First-principles data

Within r2SCAN, monoclinic NiP2 (space group C2/c) is found to have a density of 4.54 g/cm³, an energy above competing phases of 19 meV/atom and a cohesive energy of 4.22 eV/atom. When NiP2 (C2/c) is measured, the density is 4.576 g/cm³ (x-ray).
The (100) surface plane of B12CuLiSi2 (space group #2) was studied in r2SCAN, where its surface energy equals 2.0 J/m².
Within r2SCAN, RuNbO4 (space group Pbcn) is found to have a volume of 11 Å³ per atom.
Sr23ZnZr4O32 (space group Cm) was studied in PBE0, where its density equals 4.75 g/cm³ and its energy above competing phases equals 29 meV/atom.
Ce2Cl2F2O14Y4Zr3 (space group #164) was studied in r²SCAN+rVV10, where its formation energy equals -3.8 eV per atom.
ordered CdSn0.5Si0.5As2 (space group #82) was studied in r²SCAN+rVV10, where its calculated least direct gap equals 0.58 eV.
monoclinic O2W was studied in r²SCAN+U, where its density equals 10.46 g/cm³. Experiment gives it a density of 10.8 g/cm³ (monoclinic, 298 K).
Within r2SCAN, TaNiPd4Au4 (space group Cmmm) is found to have a formation energy of -0.2 eV per atom.
the Sc-Rh-Sn compound Sc4Rh3Sn (space group #38) was studied in r2SCAN, where its formation energy equals -0.8 eV per atom.
rhombohedral BiFeO3 (space group R3c) was studied in r²SCAN+U, where its bulk modulus equals 112 GPa. Experimentally, BiFeO3 (R3c) has a bulk modulus of 100 GPa (powder, synchrotron XRD in a diamond anvil cell at room temperature).
Al6Cu3Li3S13SeZn2 (space group #1) was studied in r2SCAN, where its formation energy equals -1.1 eV per atom.
Within r2SCAN, the Zr-Pd-Cu-Au compound Zr2Pd2CuAu3 (space group #11) is found to have a formation energy of -0.6 eV per atom.
B2N2SnZr4 (space group #160) was studied in r2SCAN, where its density equals 7.17 g/cm³, its cohesive energy equals 6.65 eV/atom and its states at Fermi level equals 0.22 per eV per atom.
Within r2SCAN, cubic BaNbO3 is found to have a net magnetic moment of 0.0 μB per atom.
ordered Sn0.125Ge0.875 (space group #186) was studied in r2SCAN, where its density equals 5.35 g/cm³, its energy above competing phases equals 40 meV/atom and its cohesive energy equals 3.75 eV/atom.
AgAuIn2Te4 (space group I-42m) (face: (0 0 1)) was studied in r²SCAN+rVV10, with faces that a learned potential relaxed and DFT didn't, where its formation energy of a 5 nm particle, from slabs that a learned potential relaxed and DFT didn't equals -0.174 eV per atom.
Nb2MnCo5B2 (niobium manganese cobalt boride) (space group #127) was studied in r2SCAN, where its calculated band gap equals 0.0 eV.
Within r²SCAN+U, TlFeO3 (space group Pnma) is found to have a net magnetic moment of 0.0 μB per atom.
Ni40IrTe32 (nickel iridium telluride) (space group #6) was studied in r2SCAN, where its bulk modulus equals 53 GPa.
Within HSE06, BCNa (space group #187) is found to have a calculated band gap of 0.9 eV.
The (001) surface of Sr2ZnO3 (space group Immm) was studied in r2SCAN, where its surface energy equals 0.8 J/m².
Within HSE06, Al39HfN40 (space group Cm) is found to have a calculated band gap of 1.2 eV.
Within rev-vdW-DF2, PdSbSeTa6 (space group #99) is found to have a density of 13.61 g/cm³, an energy above competing phases of 25 meV/atom and a states at Fermi level of 0.56 per eV per atom.
The (001) surface plane of Hf-Os-Al compound HfOs2Al2 (space group #139) (sites: 1) was studied in the study of adsorption in the RPA (on RPBE's orbitals and r²SCAN's structures), where its adsorption energy of H in the RPA equals -0.42 eV.
AgNbMoS4 (silver niobium molybdenum sulfide) (space group #63) was studied in r²SCAN+rVV10, where its net magnetic moment equals 0.0 μB per atom.
Pd29Se4 (space group P4mm) was studied in r²SCAN+rVV10, where its density equals 10.54 g/cm³, its energy above competing phases equals 37 meV/atom, its cohesive energy equals 4.31 eV/atom and its states at Fermi level equals 1.02 per eV per atom.
orthorhombic MgN2Si (space group #33) was studied in HSE06, where its complexity factor of the electrons in HSE06 equals 1, its electron mass in HSE06, in the lightest direction equals 0.36 mₑ, its electron mass in HSE06, in the heaviest direction equals 0.38 mₑ, its least vertical distance from the electrons' band to the next, near its edge, in HSE06 equals 1.07 eV, its assured complexity factor of the electrons in HSE06 equals 1 and its assured density-of-states mass of the electrons in HSE06 equals 0.36 mₑ.
Within r2SCAN, Mn11NiP23N (space group P1) is found to have a volume of 14 Å³ per atom.
Within r²SCAN+rVV10, ZnCoS2 (zinc cobalt sulfide) (space group #122) is found to have a bulk modulus of 79 GPa.
C6Hf9Sb2 (space group #12) was studied in r2SCAN, where its formation energy equals -0.9 eV per atom.
The (110) surface plane of LaGaN (lanthanum gallium nitride) (space group #63) was studied in r²SCAN+rVV10 (remark: perhaps lowered by a distortion), where its surface energy equals 1.2 J/m².
Within r2SCAN, TlSbO4 (space group P21/c) is found to have a density of 8.34 g/cm³, an energy above competing phases of 6 meV/atom and a cohesive energy of 3.91 eV/atom.